Simulation summary

crystal & symmetry & case & functional & result & lab value \\
\hline
Cu5Sn & Cmmm & at 16 GPa & r2SCAN & longest distance from Sn to its first shell of neighbours 2.623 Å; change in volume -8.795 % & - \\
BiSbTe$_{3}$ & C2/m, #12 & - & SG4 & formation energy -0.01 eV/atom & - \\
Co$_{3}$Pd$_{5}$ intermetallic & P4/mmm, #123 & - & PBEsol & density of states within about 0.2 eV of the Fermi level 1.049 states/eV per atom; spin polarisation near the Fermi level -69.79 %; largest spin moment on one atom 1.968 μB & - \\
Ni5Mn3 & I4/mmm & - & PBEsol & net magnetic moment 1.64 μB/atom & - \\
Mg$_{4}$IrAuIn$_{2}$ intermetallic & P$\bar{6}$m2, #187 & - & LDA & density of states within about 0.2 eV of the Fermi level 0.357 states/eV per atom & - \\
C15 ScNi$_{2}$ & - & under 5 GPa & PET-MAD-S 1.6 (machine-learned potential) & volume 13.0 Å³/atom & ScNi2 (Fd-3m) at ambient pressure: volume = 13.84 Å³/atom (diffraction) \\
NbSe$_{2}$Cl$_{2}$ & - & 2D form, uniaxial ΔL/L$_{0}$ = +1% along the in-plane direction orthogonal to a shortest lattice vector & HSE12 & mean electron effective mass 1.40 m_e & - \\
IrRh$_{2}$Fe$_{3}$Pt$_{2}$ intermetallic & Fmmm, #69 & - & MACE-MPA-0 (machine-learned potential) & volume 14.1 Å³/atom & - \\
RbZnBi intermetallic & P4/nmm, #129 & - & PBEsol & lowest optical phonon at the zone centre (negative if imaginary) 26.83 cm⁻¹ & - \\
Pb$_{6}$CdSnSe$_{8}$ (lead cadmium tin selenide) & P2/m, #10 & uniaxially strained by -1.5% along [100] & PBEsol & energy relative to the unstrained cell 0.949 meV/atom; uniaxial stress, positive in tension -0.714 GPa & - \\
TlInSe2 & I4/mcm & on the lattice of TlInTe2 & r2SCAN & mean distance to the nearest neighbour 2.907 Å; mean distance from the Se site to its 2 nearest neighbours 2.662 Å & - \\
BaBi$_{2}$Sc$_{2}$S$_{7}$ (barium bismuth scandium sulfide) & R32, #155 & - & HSE06 & calculated band gap 3.49 eV & - \\
C$_{10}$H$_{6}$Ga$_{2}$F$_{4}$N$_{4}$ & C2/m, #12 & uniaxially strained by +3% along [001] & r2SCAN+D3(BJ) & lattice constant a 10.32 Å; lattice constant b 9.308 Å; lattice constant c 6.413 Å; density 2.155 g/cm³; mean distance to the nearest neighbour 1.308 Å; shortest distance from F to its first shell of neighbours 1.761 Å & - \\
MgHg$_{2}$Be$_{2}$Te$_{5}$ (magnesium mercury beryllium telluride) & I$\bar{4}$m2, #119 & - & PET-OMat-S (machine-learned potential) & bulk modulus 41 GPa & - \\
TiMo$_{2}$ intermetallic & Fd$\bar{3}$m, #227 & - & PBEsol & density of states within about 0.2 eV of the Fermi level 0.575 states/eV per atom; shear modulus (Hill average) 67.34 GPa; Young's modulus (Hill average) 182.3 GPa; elastic constant C11 280.5 GPa; elastic constant C12 171.6 GPa; elastic constant C44 77.60 GPa & - \\
Co$_{3}$RuAg$_{6}$Cu$_{6}$ intermetallic & Pm, #6 & +1% axial strain along [100] at fixed cross-section & PET-OMat-S (machine-learned potential) & energy relative to the unstrained cell 0.874 meV/atom; uniaxial stress, positive in tension 1.987 GPa & - \\